Simulation summary

In experiments on unstrained InN (P63mc), the band gap is 0.71 eV (10 K). With PBEsol, we obtain for rock-salt InN (Fm-3m) (-1.6% biaxial strain in the (001) plane) (remark: doubtful: the gap is so narrow that the bands may be crossed or inverted) a theoretical smallest direct gap of 0.901 eV.